HgCoMn4O8 (F-43m); r²SCAN; max. atomic spin moment m_s 3.880 Bohr magnetons
CdMnSSe (P3m1), spins alternating (10-11) planes; vdW-DF-C09; max. atomic spin moment m_s 4.351 Bohr magnetons
Fe4Ni2C (Fd-3m); PBE; max. atomic spin moment m_s 2.700 Bohr magnetons
Fe2Co2Pd (I4mm), +2.25% biaxial strain in the (100) plane; LDA; max. atomic spin moment m_s 2.664 Bohr magnetons; E_strain 11.31 meV atom⁻¹; mean biaxial stress (tension positive) 7.006 GPa
V2CrO3F3 (P2_1); r²SCAN; max. atomic spin moment m_s 2.960 Bohr magnetons
Zr2V3Pb4 (P6_3/mcm); PBE; max. atomic spin moment m_s 2.110 Bohr magnetons
EuPdCd4 (Cmcm); PBE+U; max. atomic spin moment m_s 6.750 Bohr magnetons
Li4Co3WO8 (R-3m); r²SCAN; max. atomic spin moment m_s 2.650 Bohr magnetons
Li6MnCl8 (Fm-3m); PBE+U; max. atomic spin moment m_s 4.638 Bohr magnetons
CaCrTaO5 (C2/c); r²SCAN; max. atomic spin moment m_s 2.770 Bohr magnetons
VSeTe, sheet; HSE03; max. atomic spin moment m_s 1.278 Bohr magnetons
CdNiO2 (R-3m), on the lattice of MgNiO2; PBEsol; max. atomic spin moment m_s 1.469 Bohr magnetons
La2CoZrO6 (Fm-3m); PBE (remark: not the ground state); max. atomic spin moment m_s 2.453 Bohr magnetons
Ag2FeMn3O8 (Pmc2_1); r²SCAN; max. atomic spin moment m_s 4.080 Bohr magnetons
potassium nonachlorodimolybdate(III) (K3Mo2Cl9) (P6_3/mmc), +3.6% biaxial strain in the (0001) plane, other dimensions held; PBE; max. atomic spin moment m_s 1.615 Bohr magnetons; E_strain 4.275 meV atom⁻¹; mean biaxial stress (tension positive) 0.762 GPa
manganic oxide (Mn2O3) (R-3c), spins alternating (10-10) planes; PBEsol (remark: doubtful); max. atomic spin moment m_s 2.870 Bohr magnetons [measured: Mn2O3 (Pbca): ordered moment 3.3 μB (for Mn, 2 K, neutron powder diffraction)]
LuEu2Ni2P3 (Cmcm); PBE+U; max. atomic spin moment m_s 6.700 Bohr magnetons
Sr5Fe2V3O14 (P-3m1); PBE+U; max. atomic spin moment m_s 3.720 Bohr magnetons
MgFeF4 (Cmmm), -2.25% uniaxial strain along [001], other dimensions held; PBE; max. atomic spin moment m_s 3.695 Bohr magnetons
Mo4InS8 (F-43m); PBE; max. atomic spin moment m_s 0.119 Bohr magnetons
BaNi2As2O8 (R-3); PW91; max. atomic spin moment m_s 1.531 Bohr magnetons [measured: ordered moment 2 μB (for Ni, 4.2 K, neutron diffraction)]
Mn2P2S3Se3 (R3), +0.5% biaxial strain in the (0001) plane; vdW-DF-cx; max. atomic spin moment m_s 4.304 Bohr magnetons [measured: unstrained MnPS1.5Se1.5 (alloy, layered rhombohedral, MnPSe3 type, R-3): ordered moment 4.37 μB (for Mn, 15 K, neutron magnetic PDF)]
Sr2CoSbO6 (C2/m); PBE+U; max. atomic spin moment m_s 3.060 Bohr magnetons
HfZr2VO8 (P-4m2); optB88-vdW; max. atomic spin moment m_s 1.061 Bohr magnetons